Simulation summary

At the SevenNet-l3i5 (machine-learned potential) level, ScSbNi₂O₆ (space group R3) (-1% biaxial strain in the (11-20) plane) (remark: not the ground state) shows a strain energy of 1.855 meV atom⁻¹ and an avg. in-plane stress (+ = tension) of -2.675 GPa.
According to HSE06, MgCd₃S₄ (space group P4̄3m) (-1.6% biaxial strain in the (001) plane) has an average volume per atom of 24 Å3/atom.
At the r2SCAN+rVV10 level, Pb₃SnS₄ (space group Amm2) (+1.6% biaxial strain in the (001) plane) shows an average volume per atom of 26 Å3/atom.
According to r²SCAN, B2 RhAl has a unit cell dimension a of 2.978 angstrom, a ρ_calc of 8.168 g/cm3 and a mean nearest-neighbour (NN) spacing of 2.579 angstrom. Experimentally, it has a = 2.986 Å (CsCl type) and a density of 8.1 g/cm³ (X-ray).
According to SevenNet-l3i5 (machine-learned potential), RhRu₃ (space group P6₃/mmc) (remark: without LO-TO splitting) has an ω_max(Γ) of 238 1/cm.
According to HSE06, wurtzite CdTe (space group P63mc) (+2% biaxial strain in the (11-20) plane) has a calculated minimum vertical band gap of 1.334 eV, a strain energy of 5.557 meV atom⁻¹ and an avg. in-plane stress (+ = tension) of 1.261 GPa. When CdTe (P63mc) is measured, the band gap is 1.47 eV (film, UV-Vis absorption).
According to PET-OMAD-S (machine-learned potential), CsAg₃Br₄ (space group Pm3̄m) has a ΔHf of -0.5 eV atom⁻¹.
According to HISS, Ge₅Si₃ (space group R3m) has a calculated Eg of 1.3 eV.